Computed values

Crystal & Symmetry & Case & Functional & Remark & Result & observed \\
\hline
gupeiite (Fe3Si) & - & +1.2% uniaxial strain along [001] & r2SCAN & - & density of states within about 0.2 eV of the Fermi level 0.662 states/eV per atom; mean Fermi velocity 4.388 10⁵ m/s; spin polarisation near the Fermi level -46.59 %; largest spin moment on one atom 2.716 μB & unstrained Fe3Si (Cu2MnAl type, Fm-3m): ordered moment = 2.15 μB (for Fe, Fe II site) \\
TaGeW2Si2 & Amm2 & at 15 GPa & PBEsol & - & density of states within about 0.2 eV of the Fermi level 0.552 states/eV per atom & - \\
Cd3NbAu4 & P4/mmm & - & LDA & - & density of states within about 0.2 eV of the Fermi level 0.421 states/eV per atom & - \\
Y5Cu4Ga & P4/mmm & -2.4% uniaxial strain along [001] & PBEsol & - & density of states within about 0.2 eV of the Fermi level 0.600 states/eV per atom; uniaxial stress, positive in tension -2.474 GPa & - \\
Mn2Fe5Ni3 & P2/m & - & optPBE-vdW & doubtful & density of states within about 0.2 eV of the Fermi level 0.971 states/eV per atom; spin polarisation near the Fermi level -2.20 %; largest spin moment on one atom 2.556 μB & - \\
Ru3Co2Rh3 & Pmm2 & - & r2SCAN & - & density of states within about 0.2 eV of the Fermi level 1.044 states/eV per atom; spin polarisation near the Fermi level 4.01 %; largest spin moment on one atom 1.871 μB & - \\
HfTi3WC5 & R3m & - & MS2 & - & density of states within about 0.2 eV of the Fermi level 0.219 states/eV per atom & - \\
InBi & P-6m2 & - & rev-vdW-DF2 & doubtful: the k-mesh, or the interpolation on it, may be too coarse & density of states within about 0.2 eV of the Fermi level 0.542 states/eV per atom & - \\
CrPt4PdP & P4/mmm & - & r2SCAN+rVV10 & - & density of states within about 0.2 eV of the Fermi level 0.702 states/eV per atom; spin polarisation near the Fermi level 77.66 %; largest spin moment on one atom 3.429 μB & - \\
HfAuNi4 & F-43m & - & optB88-vdW & - & density of states within about 0.2 eV of the Fermi level 0.617 states/eV per atom & - \\
SrMg2Cu2 & I4/mmm & - & rev-vdW-DF2 & - & density of states within about 0.2 eV of the Fermi level 0.554 states/eV per atom & - \\
Hf3PdCoAgAl3 & P-6 & - & LDA & - & density of states within about 0.2 eV of the Fermi level 0.448 states/eV per atom & - \\
In5N3As2 & R3m & - & PBEsol & doubtful & density of states within about 0.2 eV of the Fermi level 0.137 states/eV per atom & - \\
Sn3SSe3Te2 & P3m1 & - & LDA & - & density of states within about 0.2 eV of the Fermi level 0.265 states/eV per atom & - \\
Ge5C3 & P-4m2 & - & WC & - & density of states within about 0.2 eV of the Fermi level 0.248 states/eV per atom & - \\
Ba3GaO & Pm-3m & - & LDA & - & density of states within about 0.2 eV of the Fermi level 0.930 states/eV per atom & - \\
YZnIn & P-62m & - & r2SCAN & - & density of states within about 0.2 eV of the Fermi level 0.143 states/eV per atom; energy relative to the C2/m structure 30.26 meV/atom & - \\
LaAgIn5 & P4/mmm & - & HSE06 & - & density of states within about 0.2 eV of the Fermi level 0.344 states/eV per atom; shear modulus (Hill average) 22.45 GPa; Young's modulus (Hill average) 59.06 GPa; elastic constant C11 92.95 GPa; elastic constant C12 22.66 GPa; elastic constant C13 40.06 GPa & - \\
CaLaRu4Ge4 & P4/mmm & - & TASK & - & density of states within about 0.2 eV of the Fermi level 0.436 states/eV per atom & - \\
InAl2N2As & P3m1 & on the lattice of InAl2N2P & revTPSS & - & density of states within about 0.2 eV of the Fermi level 0.111 states/eV per atom & - \\
LaMnGe & P4/nmm & +1% uniaxial strain along [001] & r2SCAN & doubtful: it relaxed to a cell whose proportions differ from the given one's by over 8% & density of states within about 0.2 eV of the Fermi level 0.485 states/eV per atom; spin polarisation near the Fermi level -58.72 %; largest spin moment on one atom 4.060 μB; orbital moment of the most magnetic element 0.006 μB; energy relative to the unstrained cell 0.385 meV/atom; uniaxial stress, positive in tension 0.468 GPa & unstrained LaMnGe (P4/nmm): ordered moment = 2.41 μB (for Mn, 280 K, neutron powder diffraction) \\
Co2NiRuAl4 & Pmm2 & - & LDA & - & density of states within about 0.2 eV of the Fermi level 0.382 states/eV per atom; largest spin moment on one atom 0.000 μB & - \\
La4Ag2PbGa & R-3m & +1.2% uniaxial strain along [11-20] & r2SCAN & - & density of states within about 0.2 eV of the Fermi level 0.984 states/eV per atom; energy relative to the unstrained cell 0.489 meV/atom; uniaxial stress, positive in tension 0.477 GPa & - \\
Hf3Mo2C2N3 & R3m & - & PBEsol & - & density of states within about 0.2 eV of the Fermi level 0.441 states/eV per atom & - \\
Y2AuZn3 & P4mm & - & HSE12 & - & density of states within about 0.2 eV of the Fermi level 0.396 states/eV per atom & - \\
La2Cu2Au3 & C2/m & at 2 GPa & WC & - & density of states within about 0.2 eV of the Fermi level 0.595 states/eV per atom & - \\
Cu & Fm-3m & +3% uniaxial strain along [001] & MS2 & - & density of states within about 0.2 eV of the Fermi level 0.300 states/eV per atom; mean Fermi velocity 10.88 10⁵ m/s & - \\
Y2O & I41/amd & - & LDA & - & density of states within about 0.2 eV of the Fermi level 0.711 states/eV per atom & - \\
PbSiP2 & P3m1 & -4.5% biaxial strain in the (0001) plane & LDA & - & density of states within about 0.2 eV of the Fermi level 0.318 states/eV per atom; mean Fermi velocity 3.556 10⁵ m/s & - \\
Fe7Ni & Pmmm & -1.5% biaxial strain in the (001) plane & r2SCAN & - & density of states within about 0.2 eV of the Fermi level 0.526 states/eV per atom; spin polarisation near the Fermi level -50.27 %; largest spin moment on one atom 3.002 μB; energy relative to the unstrained cell 5.555 meV/atom; mean in-plane stress, positive in tension -5.412 GPa & - \\
CuPTe3 & Cmc21 & - & LDA & - & density of states within about 0.2 eV of the Fermi level 0.189 states/eV per atom & - \\
CoAgAl6 & R-3 & - & PBEsol & - & density of states within about 0.2 eV of the Fermi level 0.411 states/eV per atom & - \\